Simulation summary

Calculations on MgCdZnCuO4 [Pm] with r2SCAN meta-GGA (remark: doubtful: it includes the strain energy of another functional's geometry) yield a formation energy referenced to the Pm phases of MgCdZn$_2$O$_4$ and MgCdCu$_2$O$_4$ of 13.02 meV/atom. With r2SCAN meta-GGA, we obtain for Ge incorporated on the Al sublattice in C15 Al$_2$Ca (1 in 16) a ΔE$_{sub}$ of -0.2 eV. With PET-OMAD-S (machine-learned potential), we obtain for Be$_2$SSe [P$\bar{4}$m2] a volume per atom of 15 A^3/atom. With DFT (PBEsol), we obtain for Fe incorporated on the Pt sublattice in MnPt [P4/mmm] (1 in 16) (remark: not the ground state) an a of 2.882 angstrom, a c-axis lattice parameter of 3.434 angstrom, a ⟨d⟩ from the doped site to its 12 NNs of 2.710 angstrom and a relative change in mean atomic volume of -0.923 %. Calculations on a neutral Ge antisite on the Si site in GeO$_4$Si [P2$_1$] (24-atom cell, from the pure elements) with SevenNet-0 (machine-learned potential) yield a defect formation energy of 3.6 eV. Calculations on the (11-20) surface of GaAlNP [R3m] (7.1 Å film) with DFT (PBEsol) yield an IP of 5.4 eV. Calculations on the (11-20) surface of Pb2TeS [R-3m] (8.7 Å film) with DFT (PBEsol) yield an EA of 3.7 eV. With r2SCAN meta-GGA, we obtain for P substituting for Se (next to 1 Hg and 3 Mg) in MgHgSe2 [R3m] (1 in 14) an a of 4.268 angstrom, a c-axis lattice parameter of 20.99 angstrom, a ⟨d⟩ from the doped site to its 4 NNs of 2.463 angstrom and a relative change in mean atomic volume of -0.922 %. Calculations on the (100) surface of Al$_5$As$_2$N$_3$ [I$\bar{4}$m2] (7.1 Å film) with vdW-DF (remark: doubtful: it includes the strain energy of another functional's geometry) yield a surface energy γ of 0.9 J m-2. With PBE+D3, we obtain for Sb incorporated on the Zn sublattice in calcite-type CO$_3$Zn (1 in 8) a total magnetic moment per cell of 1 μ_B and a maximum local spin moment of 0.847 μ_B. With DFT (PBE), we obtain for the (100) surface of HfSi$_2$ [Fddd] (5.1 Å film) a density of states within about 0.2 eV of the Fermi energy of 0.441 states/eV per atom. Calculations on As$_4$NbTa [Cm] with DFT-LDA (remark: doubtful: it includes the strain energy of another functional's geometry) yield an E$_{form}$ of -0.6 eV atom⁻¹. Calculations on rock-salt NSc [Fm$\bar{3}$m] with r2SCAN meta-GGA yield a bulk modulus B$_0$ of 214 GPa. Measurements on it find a bulk modulus of 221 GPa (powder, synchrotron XRD in a diamond anvil cell to 53.9 GPa). With PW91, we obtain for SnTi$_2$Zn [Pmmm] a density of states within about 0.4 eV of the Fermi energy of 0.769 states/eV per atom. Calculations on As incorporated on the O sublattice in HfO$_2$ [P$\bar{3}$m1] (1 in 18) with DFT-LDA (remark: doubtful: the moment doesn't fit the electron count, so bands are partly filled on this k-mesh) yield a total magnetic moment per cell of 0.518 μ_B and a maximum local spin moment of 0.289 μ_B. Calculations on the (110) surface of zinc-blende HgSe [F$\bar{4}$3m] (6.6 Å film) with PBE+D3(BJ) yield an EA of 4.7 eV. With r2SCAN meta-GGA, we obtain for a neutral Se antisite on the Te site (next to 2 Cd and 4 Mg) in Cd$_2$Mg$_2$SeTe$_3$ [Pmmm] (32-atom cell) an average outward displacement of the defect's nearest neighbors of -0.145 angstrom and a largest host-atom relaxation distance of 0.402 angstrom. Calculations on the (0001) surface of delta-Pd2Al3 [P-3m1] (15.7 Å film) with DFT (PBE) yield a WF of 4.3 eV. Calculations on O$_3$ScY [R3c] with DFT (PBE) yield a computed energy band gap of 4.7 eV. As measured, O3ScY (phase not stated) has a band gap of 5.8 eV (film, co-sputtered on Ge). Calculations on PtS$_2$Se$_2$Zr [Pm] with DFT-LDA (remark: doubtful) yield an effective mass of electrons of 0.58 m₀. Calculations on a sheet of ZrGeTe4 [Cmc21] (1 layer) with PBE+D3(BJ) yield an effective mass of electrons of 0.44 m₀. With DFT (PBEsol), we obtain for Ga$_4$Mo$_2$Sc [I4/mmm] a volume per atom of 16 A^3/atom. With DFT (PBE), we obtain for the (110) surface of CoNiPt$_2$ [Pmmm] (4.4 Å film) a density of states within about 0.2 eV of the Fermi energy of 1.569 states/eV per atom, a spin polarization around the Fermi energy of -58.50 % and a maximum local spin moment of 2.049 μ_B. With r2SCAN+D3(BJ)-ATM, we obtain for the (100) surface of IrO$_4$Ti [Cmmm] (9.5 Å film) a surface energy γ of 1.8 J m-2. Calculations on N incorporated on the C sublattice in B1 CTi (1 in 16) with rSCAN yield a density of states within about 0.4 eV of the Fermi energy of 0.151 states/eV per atom. With DFT (PBE), we obtain for a neutral O vacancy (site 3 of 6) in HfZr3O8 [Pmm2] (24-atom cell, from the pure elements) (remark: doubtful: it includes the strain energy of another functional's geometry) a defect formation energy of 5.7 eV. Calculations on a neutral Ta-site vacancy in C$_2$NbTa [P$\bar{6}$m2] (32-atom cell, from the pure elements) with PET-MAD-S 1.6 (machine-learned potential) yield a defect formation energy of 5.1 eV. Calculations on ClCuFH [R3m] (under -1% of biaxial strain in the (0001) plane (on the ordered crystal's own axes)) with PBE0 yield a computed largest gap near E$_F$ of 3.719 eV and a computed HOMO-LUMO gap of 3.719 eV. Calculations on the (010) surface of BeCd2SSe2 [Imm2] (6.1 Å film) with SCAN yield an IP of 5.4 eV. Calculations on the (010) surface of Mo$_3$V [Cmmm] (4.4 Å film) with PET-OMAD-S (machine-learned potential) yield a surface energy γ of 2.9 J m-2. With DFT (PBEsol), we obtain for N incorporated on the O sublattice (next to 2 Ti) in Ba$_2$NbO$_6$Ti [P4/mmm] (1 in 24) an a of 5.708 angstrom, a c-axis lattice parameter of 4.047 angstrom, a ⟨d⟩ from the doped site to its 2 NNs of 1.939 angstrom and a relative change in mean atomic volume of 0.275 %. With DFT (PBEsol), we obtain for Ge incorporated on the In sublattice in InN$_4$Sc$_3$ [I4/mmm] (1 in 4) an a of 4.489 angstrom, a c-axis lattice parameter of 9.029 angstrom, a ⟨d⟩ from the doped site to its 6 NNs of 2.189 angstrom and a relative change in mean atomic volume of -1.292 %.